Q: What does rSCAN give for HfZrMo4N6 (R3)?
A: The DOS within ~0.4 eV of E_F is 0.409 states/eV per atom.

Task: estimate the DFT (PBEsol) result for CuGe2Zn3O6 (P4mm) (remark: doubtful).
Answer: DOS within ~0.4 eV of E_F 0.157 states/eV per atom

Task: estimate the DFT (PBE) result for WS2 (Fd-3m).
Answer: DOS within ~0.4 eV of E_F 0.518 states/eV per atom

Task: estimate the rev-vdW-DF2 result for SnPd4Te5Se5 (P3m1) (-2.25% strain along [1-100], no Poisson relaxation).
Answer: DOS within ~0.4 eV of E_F 0.489 states/eV per atom, strain energy per atom 4.387 meV atom⁻¹ and uniaxial stress (tension positive) -2.608 GPa

Q: What does PBE+D3(BJ) give for W2MoReS8 (P-6m2) (+1% biaxial strain in the (0001) plane)?
A: The DOS within ~0.4 eV of E_F is 0.263 states/eV per atom, the strain energy per atom is 2.189 meV atom⁻¹ and the direction-averaged in-plane stress σ_ip (positive for tension) is 2.012 GPa.

Task: estimate the DFT-LDA result for Nb2CN (Pm).
Answer: DOS within ~0.4 eV of E_F 0.366 states/eV per atom

Q: What does DFT (PBEsol) give for Hf3ZrN2 (Immm)?
A: The DOS within ~0.4 eV of E_F is 0.441 states/eV per atom.

Q: What does r2SCAN meta-GGA give for Mn3SnC (R-3m)?
A: The DOS within ~0.4 eV of E_F is 0.594 states/eV per atom and the highest spin magnetic moment among all atomic sites is 2.599 μ_B.
Measurements on Mn3SnC (cubic antiperovskite, Pm-3m) find an ordered moment of 2.5 μB (for Mn, 6 K, neutron powder diffraction).

Task: estimate the r2SCAN meta-GGA result for TaNbC2 (P-6) (at 2.5 GPa).
Answer: DOS within ~0.4 eV of E_F 0.464 states/eV per atom

Q: What does DFT-LDA give for Co7Si4 (P-6m2) (FM state) (remark: doubtful: the average over energy may be far from the value at the Fermi level itself, and can even change the other way)?
A: The DOS within ~0.4 eV of E_F is 1.120 states/eV per atom.

Q: What does DFT (PBE) give for Mn5Si3 (P63/mcm)?
A: The DOS within ~0.4 eV of E_F is 1.150 states/eV per atom.

Q: What does DFT (PBEsol) give for Au2Ag3In5Ga2 (Cm)?
A: The DOS within ~0.4 eV of E_F is 0.324 states/eV per atom.

Task: estimate the optB88-vdW result for Hf3NbTi2N6 (C2/m).
Answer: DOS within ~0.4 eV of E_F 0.439 states/eV per atom

Task: estimate the r2SCAN meta-GGA result for V6CN5 (P2/m) ((001) in-plane biaxial strain of +1%).
Answer: DOS within ~0.4 eV of E_F 0.787 states/eV per atom, strain energy per atom 3.220 meV atom⁻¹ and direction-averaged in-plane stress σ_ip (positive for tension) 5.855 GPa

Q: What does DFT-LDA give for Zr2Ti4NbN7 (R-3m) (at 6 GPa)?
A: The DOS within ~0.4 eV of E_F is 0.372 states/eV per atom.

Task: estimate the DFT (PBE) result for Zr3WMo2N6 (P3m1) (at 15 GPa).
Answer: DOS within ~0.4 eV of E_F 0.423 states/eV per atom